Task: estimate the GGA-PBEsol result for cubic BaZrO3 (Pm-3m) (+1.2% uniaxial strain along [111]).
Answer: CBM effective mass 0.48 m_0

Task: estimate the DFT-LDA result for zincblende GaN (uniaxial [001] strain of +2.25%, laterally clamped).
Answer: CBM effective mass 0.13 m_0
Measurements on unstrained GaN (zincblende, F-43m) find an electron mass of 0.15 m_e.

Q: What does GGA-PBEsol give for H8Li3N4Tl (I-4)?
A: The CBM effective mass is 1.29 m_0.

Task: estimate the DFT-LDA result for GaInS2 (P-3m1).
Answer: CBM effective mass 0.14 m_0

Q: What does WC give for BaLi2Se2 (I4/mmm) (remark: doubtful)?
A: The CBM effective mass is 0.42 m_0.

Task: estimate the PW91 result for C2GeO6 (C222).
Answer: CBM effective mass 0.77 m_0

Q: What does GGA-PBE give for HfO6Pb2Ti (Pmm2) ((001)-plane biaxial strain: +0.8%) (remark: doubtful)?
A: The CBM effective mass is 1.19 m_0.

Q: What does GGA-PBEsol give for Hf3O8Sn (Pmm2) (uniaxially strained by -2% along [100])?
A: The CBM effective mass is 0.44 m_0.

Q: What does GFN1-xTB (tight binding) give for S3Se5W4 (Cm) ((100)-plane biaxial strain: +1.5%)?
A: The CBM effective mass is 0.68 m_0.

Task: estimate the GLLB-SC result for Cd3ZnSe4 (Cm).
Answer: CBM effective mass 0.10 m_0

Task: estimate the PBE+D4 result for AlB3N4 (Imm2) (pressure: 2 GPa).
Answer: CBM effective mass 0.55 m_0

Q: What does GFN1-xTB (tight binding) give for GeSi9 (R3m)?
A: The CBM effective mass is 0.38 m_0.

Q: What does vdW-DF2 give for La2LiO6Ru (P2_1/c) ((010)-plane biaxial strain: -0.75%)?
A: The CBM effective mass is 1.53 m_0.

Task: estimate the GGA-PBE result for HgPb3S4 (R-3m) (remark: doubtful).
Answer: CBM effective mass 0.27 m_0

Q: What does GGA-PBE give for Li2TaNbO6 (R3) (at 5 GPa) (remark: doubtful)?
A: The CBM effective mass is 3.87 m_0.

Task: estimate the r²SCAN result for MoS8W3 (Imm2) ((010) biaxial strain, ε∥ = +2%, ε⊥ = 0).
Answer: CBM effective mass 0.53 m_0

Task: estimate the DFT-LDA result for Mo4S3Se5 (Cm) (uniaxially strained by -1% along [010]) (remark: doubtful).
Answer: CBM effective mass 0.62 m_0

Q: What does rev-vdW-DF2 give for BaCaHf2O6 (P4/mmm)?
A: The CBM effective mass is 0.49 m_0.

Task: estimate the GGA-PBE result for a sheet of Sb2Se2Te.
Answer: CBM effective mass 0.10 m_0

Q: What does GGA-PBEsol give for CdZnSnO4 (Pmma)?
A: The CBM effective mass is 0.15 m_0.

Task: estimate the r²SCAN result for Hf3O8Ti (Amm2) (remark: doubtful).
Answer: CBM effective mass 2.62 m_0

Task: estimate the r²SCAN result for GaInP2 (Pmn2_1).
Answer: CBM effective mass 0.10 m_0
Experimentally, GaInP2 (alloy, F-43m) has an electron mass of 0.092 m_e (film, optically detected cyclotron resonance).

Q: What does GLLB-SC give for Cl8SbTa (Cmmm)?
A: The CBM effective mass is 0.67 m_0.

Task: estimate the SCAN result for O6Pb2TiZr (P4mm) (remark: doubtful).
Answer: CBM effective mass 0.92 m_0

Q: What does GGA-PBEsol give for YScO3 (R-3c) (on the lattice of YLuO3)?
A: The CBM effective mass is 0.59 m_0.

Q: What does rVV10 give for Mo3O12W (Pm) ((001)-plane biaxial strain: +1.5%)?
A: The CBM effective mass is 1.17 m_0.

Q: What does PBE+D3(BJ) give for Ga2SeS (P-6m2) (-2% uniaxial strain along [1-100]) (remark: doubtful)?
A: The CBM effective mass is 0.17 m_0.

Q: What does GGA-PBEsol give for O9SnSr3Ti2 (P4/mmm) (uniaxially strained by -0.8% along [001])?
A: The CBM effective mass is 0.61 m_0.

Task: estimate the GGA-PBE result for BaO9Sr2Ti3 (P-3m1) ((0001)-plane biaxial strain: +1%).
Answer: CBM effective mass 0.59 m_0

Q: What does GGA-PBEsol give for Cd3Zn3STe5 (Cm) (-1.5% biaxial strain in the (001) plane)?
A: The CBM effective mass is 0.08 m_0.

Task: estimate the GGA-PBEsol result for BiO3Sc (R3c) ((0001)-plane biaxial strain: -0.5%).
Answer: CBM effective mass 0.73 m_0

Q: What does DFT-LDA give for TiO2 (P3221)?
A: The CBM effective mass is 1.77 m_0.
Experiment gives TiO2 (anatase, I41/amd) an electron mass of 1 m_e (smallest effective mass, slightly oxygen-deficient).